According to GGA-PBEsol, Br3 Cs1 Pb1 in #38 (+2.4% uniaxial strain along [010], other dimensions held) has a mean distance to the nearest neighbour of 3.122 Å, a shortest distance from Br to its first shell of neighbours of 2.959 Å and a longest distance from Br to its first shell of neighbours of 3.025 Å.

According to HSE, Ge6 Si5 Sn1 in #25 (-1% uniaxial strain along [100]) (remark: doubtful: the step to a band edge, which was taken from another method's bands, may not hold here) has a calculated band gap of 0.8 eV.

According to GGA-PBE, Be5 Cd3 Hg3 S12 Zn1 in #157 has a hole mass (harmonic mean over directions) of 0.409 m_e.

At the rev-vdW-DF2 level, Ge4 S1 Te3 in #6 (-1% uniaxial strain along [001]) shows a longest distance from S to its first shell of neighbours of 2.584 Å and a mean transverse strain of 0.043 %.

At the Tersoff (force field) level, hexagonal-diamond Ge in P63/mmc (+2.4% biaxial strain in the (10-10) plane) shows a lowest optical phonon at the zone centre (negative if imaginary) of 110.5 cm⁻¹.

According to GGA-PBEsol, a freestanding sheet of Ir1 O2 has a lowest optical phonon at the zone centre (negative if imaginary) of 395.3 cm⁻¹.

According to MACE-MPA-0 (machine-learned potential), Br1 I2 Pb1 Tl1 in #11 has an energy relative to the Pmmm structure of -40.05 meV/atom.

According to GGA-PBE, a freestanding sheet of Pd1 Pt1 S4 (-1.5% biaxial strain in its plane) (remark: doubtful) has a mean electron mass of 0.42 m_e.

According to PET-OMat-S (machine-learned potential), Ag6 Au1 In4 Pd1 in #8 has an energy of formation of -0.1 eV/atom.

According to PET-OMAD-S (machine-learned potential), C3 Si7 in #160 (+1.5% biaxial strain in the (0001) plane, other dimensions held) has an energy relative to the unstrained cell of 4.157 meV/atom and a mean in-plane stress, positive in tension of 3.269 GPa.

At the GGA-PBEsol level, trigonal LiNbO$_3$ (-1% uniaxial strain along [1-100]) shows a lowest optical phonon at the zone centre (negative if imaginary) of 148.6 cm⁻¹, a mean electronic relative permittivity of 5.450 and a long-wavelength refractive index (mean over directions) of 2.335. Measurements on unstrained LiNbO3 (R3c) find an electronic permittivity of 4.5 (single crystal, at 1060 nm, square of refractive index at 1.06 um) and a refractive index of 2.286 (single crystal, n0).

At the GGA-PBEsol level, BaSrHgSb2 in P3m1 shows an energy of formation of -0.8 eV/atom.

According to GGA-PBEsol, La1 O8 Sc1 Ta2 in #8 (+1.5% uniaxial strain along [001]) has a calculated band gap of 3.4 eV.

At the GGA-PBE level, Al1 Mo1 W1 in #44 (at 8 GPa) shows a longest distance from Mo to its first shell of neighbours of 2.865 Å and a change in volume of -3.404 %.

At the MACE-MPA-0 (machine-learned potential) level, Ge1 Ni2 Pd2 Si3 in #6 (+1.5% biaxial strain in the (010) plane) shows an energy relative to the unstrained cell of 2.974 meV/atom and a mean in-plane stress, positive in tension of 2.297 GPa.

According to GGA-PBE, PtCdC2 in P4/nmm has an energy of formation of 0.9 eV/atom.

At the PBE+U level, Fe1 Li1 O8 S2 in #12 (-0.75% biaxial strain in the (100) plane) shows a largest spin moment on one atom of 4.175 μB. Experiment gives unstrained Fe1 Li1 O8 S2 (P21/c) an ordered moment of 4.33 μB (for Fe, 1.85 K, neutron powder diffraction).

At the GFN1-xTB (tight binding) level, Co1 Ni2 Si6 in #71 shows a volume of 14 Å³/atom.

At the DFT-LDA level, Ge1 Ni4 Si3 in #146 (-0.5% biaxial strain in the (0001) plane) shows a volume of 11 Å³/atom.

At the SevenNet-0 (machine-learned potential) level, Ca2 O6 Ta1 Ti1 in #123 (at 12 GPa) shows a volume of 12 Å³/atom.

According to optB86b-vdW, Ti2NbMoC4 in P2/m has a volume of 10 Å³/atom.

According to GGA-PBEsol, Li4NBr in P-43m has a density of 1.666 g/cm³, a mean distance to the nearest neighbour of 1.916 Å, a lattice constant a of 4.950 Å and a mean distance from the Li site to its first shell of neighbours of 1.803 Å.

According to r2SCAN+rVV10, a freestanding sheet of Cd1 I2 has an electron affinity of 3.8 eV.

At the MACE-MPA-0 (machine-learned potential) level, Co1 Fe1 Mn1 in #156 (+1.6% uniaxial strain along [11-20]) shows a volume of 11 Å³/atom.

According to mBJ, KNaO8I2 in R-3m (remark: doubtful) has a hole mass (harmonic mean over directions) of 5.715 m_e.

According to GGA-PBE, monoclinic Na$_2$CO$_3$ (+1.5% biaxial strain in the (001) plane) has a lowest optical phonon at the zone centre (negative if imaginary) of -81.48 cm⁻¹, a mean electronic relative permittivity of 2.319 and a long-wavelength refractive index (mean over directions) of 1.523. In the lab, unstrained Na2CO3 (C2/m) shows a refractive index of 1.535 (powder).

At the SevenNet-0 (machine-learned potential) level, O6 Ru1 Sr2 Ti1 in #87 (+1.6% biaxial strain in the (001) plane) shows an energy relative to the unstrained cell of 4.417 meV/atom and a mean in-plane stress, positive in tension of 3.517 GPa.

At the HSE03 level, ScInN2 in R-3m (-1.6% biaxial strain in the (0001) plane) shows a calculated smallest direct gap of 3.689 eV.

According to GGA-PBEsol, N4 Ti2 V1 Zr1 in #10 has a density of 6.234 g/cm³, a mean distance to the nearest neighbour of 2.110 Å, a lattice constant a of 5.210 Å, a lattice constant b of 3.029 Å, a lattice constant c of 5.264 Å and a β of the conventional cell of 109.6 °.

At the LDA+SOC level, HfTaC2 in P4/mmm shows a density of states within about 0.2 eV of the Fermi level of 0.279 states/eV per atom and a mean Fermi velocity of 7.629 10⁵ m/s.

At the GW (G0W0@PBEsol) level, IrNbS in Pmn21 (remark: doubtful) shows a calculated smallest direct gap of 1.081 eV.

According to GGA-PBE, As1 Bi1 Cu4 Li2 O8 in #99 (remark: doubtful) has a density of states within about 0.4 eV of the Fermi level of 0.362 states/eV per atom.